DFT results

At the r2SCAN level, MoV11 (Immm) (uniaxial strain ∥ [010]: +0.75%) shows a longest distance from V to its first shell of neighbours of 3.040 Å and a mean transverse strain of -0.249 %.
According to r2SCAN, Ir2PuSi2 (P4/nmm) (uniaxial strain ∥ [110]: +1.5%) (remark: not the ground state) has a magnetic moment of 1.03 μB/atom.
According to TPSS, PtPd4Mg5 (P4/mmm) (remark: doubtful: it includes the strain energy of another functional's geometry) has a formation energy of -0.71 eV/atom.
At the PET-OMat-S (machine-learned potential) level, SrO2 (C2/c) shows a volume of 15.6 Å³/atom. As measured, SrO2 (I4/mmm) has a volume of 13.76 Å³/atom (diffraction).